We ran r²SCAN+U on MnKF<sub>3</sub> (space group I4/mcm, No. 140) and found that its K-projected mean phonon frequency is 114 cm^-1, its Mn-projected mean phonon frequency is 218 cm^-1 and its F-projected mean phonon frequency is 228 cm^-1.
When AuO (space group C2/c, No. 15) is calculated with r²SCAN, the average phonon wavenumber is 305 cm^-1, the first-moment Debye temperature is 586 K, the largest phonon DOS gap is 141 cm^-1, the E<sub>ZPE</sub> is 56.8 meV atom⁻¹ and the specific heat c<sub>v</sub> at 298 K is 0.187 kJ/(kg K).
When SnGa<sub>2</sub>SrO<sub>6</sub> (space group R-3, No. 148) is calculated with r²SCAN, the Sr-projected mean phonon frequency is 129 cm^-1, the Ga-projected mean phonon frequency is 232 cm^-1, the Sn-projected mean phonon frequency is 214 cm^-1 and the O-projected mean phonon frequency is 452 cm^-1.
When C4H10N2O10Zn (space group C2/c) is calculated with r²SCAN+rVV10, the N-projected mean phonon frequency is 930 cm^-1, the H-projected mean phonon frequency is 1732 cm^-1, the Zn-projected mean phonon frequency is 167 cm^-1, the C-projected mean phonon frequency is 876 cm^-1 and the O-projected mean phonon frequency is 485 cm^-1.
When AlBaGeF (space group P4/nmm, No. 129) is calculated with r²SCAN, the Ba-projected mean phonon frequency is 97 cm^-1, the Al-projected mean phonon frequency is 243 cm^-1, the Ge-projected mean phonon frequency is 146 cm^-1 and the F-projected mean phonon frequency is 228 cm^-1.
When Ga<sub>2</sub>NiCl<sub>8</sub> (space group C2/c, No. 15) is calculated with r²SCAN+U+rVV10, the Ni-projected mean phonon frequency is 165 cm^-1, the Ga-projected mean phonon frequency is 194 cm^-1 and the Cl-projected mean phonon frequency is 188 cm^-1.
We ran r²SCAN+rVV10 on CdI2-type GeI<sub>2</sub> and found that its Ge-projected mean phonon frequency is 96 cm^-1 and its I-projected mean phonon frequency is 74 cm^-1.
We ran r²SCAN on beta-MoSi2 (space group P6222) and found that its average phonon wavenumber is 293 cm^-1, its first-moment Debye temperature is 561 K, its largest phonon DOS gap is 0 cm^-1, its E<sub>ZPE</sub> is 54.4 meV atom⁻¹ and its specific heat c<sub>v</sub> at 298 K is 0.414 kJ/(kg K). As measured, MoSi2 (I4/mmm) has a Debye temperature of 759 K (single crystal, from elastic constants, from pulse-echo elastic constants at room temperature).